Calculated properties

In experiments on unstrained SrSe (Fm-3m), the volume is 30.23 Å³/atom (diffraction). GGA-PBEsol gives rock-salt SrSe (Fm-3m) (+2.4% uniaxial strain along [001]) a volume of 30 Å³ per atom.

GGA-PBE gives CuSnAlAs2 (Pmmm) a volume of 24 Å³ per atom.

GGA-PBE gives ZnHgTe2 (R3m) (biaxial ε_∥ = -2%, (0001) plane) (remark: without LO-TO splitting) a highest zone-center phonon of 166 cm⁻¹.

PET-OMAD-S (machine-learned potential) gives CsPbClBr2 (P4/mmm) (pressurized to 1 GPa) a volume of 37 Å³ per atom.

DFT-LDA gives GeSi3O8 (P3) (ε_[0001] = -1.6%, uniaxial) an electron effective mass of 1.42 electron masses.

GGA-PBE predicts that ScAlSi2O7 (C2) has a formation energy of -2.9 eV per atom.

GGA-PBEsol predicts that LaInGa (P-6m2) (-0.75% biaxial strain in the (10-10) plane) has a density of states within about 0.2 eV of the Fermi level of 0.564 states/eV per atom, a mean Fermi velocity of 4.951 10⁵ m/s, an energy relative to the unstrained cell of 1.370 meV/atom and a mean in-plane stress, positive in tension of -0.990 GPa.

r²SCAN gives PtNiGeSi (P4mm) (remark: doubtful) a density of states within about 0.2 eV of the Fermi level of 0.205 states/eV per atom.

r²SCAN gives V2MoRu (Fm-3m) (at 4.5 GPa) a lowest optical phonon at the zone centre (negative if imaginary) of 209.4 cm⁻¹.

GGA-PBEsol gives Nd2FeScO6 (P4/mmm) (cell parameters taken from La2FeScO6) (remark: doubtful) a largest spin moment on one atom of 3.048 μB.

optB88-vdW predicts that MgCrO4 (Cmcm) (-2% uniaxial strain along [001]) has a theoretical band gap of 2.4 eV.

DFT-LDA predicts that Ni6In2BiSb (Pmm2) (+1% biaxial strain in the (100) plane) has a theoretical band gap of 0.0 eV.

CHGNet 0.3.0 (machine-learned potential) gives ScGaO3 (Cm) (biaxial ε_∥ = -1.6%, (010) plane) a volume of 11 Å³ per atom.

GGA-PBE gives Ti4CrFe2Ni (R3m) a volume of 13 Å³ per atom.

vdW-DF-C09 gives MgZn3O4 (P3m1) (biaxial ε_∥ = -0.75%, (10-10) plane) a hole mass (harmonic mean over directions) of 0.819 m_e.

DFT-LDA gives HfTiSi4 (Amm2) a density of states within about 0.2 eV of the Fermi level of 0.233 states/eV per atom.